First-principles data

Within PET-OMAD-S (machine-learned potential), Mo5NbRh2 (No. 115) is found to have a mean atomic volume of 15.2 Å³/atom.

Ca2AlF8 (No. 12) was studied in DFT (r2SCAN), where its mean atomic volume equals 12.6 Å³/atom.

AlB3Sb4 (No. 160) was studied in PET-MAD-S 1.6 (machine-learned potential), where its mean atomic volume equals 20.5 Å³/atom.

WMoIrCo (Pmmm) (-1.2% biaxial strain in the (001) plane) was studied in DFT-PBEsol, where its mean atomic volume equals 13.5 Å³/atom.

CsLuS2 (No. 194) was studied in WC, where its mean atomic volume equals 26.8 Å³/atom.

ordered CdS0.8Se0.2 (No. 160) (8 GPa) was studied in hybrid DFT (HSE06), where its mean atomic volume equals 23.4 Å³/atom.

BaZnTe2O7 (Ama2) was studied in DFT (r2SCAN), where its mean atomic volume equals 14.3 Å³/atom. In the lab, BaZnTe2O7 (Ama2) shows a volume of 14.12 Å³/atom (296 K, diffraction).

Within DFT (r2SCAN), CaPdRuGe2 (No. 119) is found to have a mean atomic volume of 18.2 Å³/atom.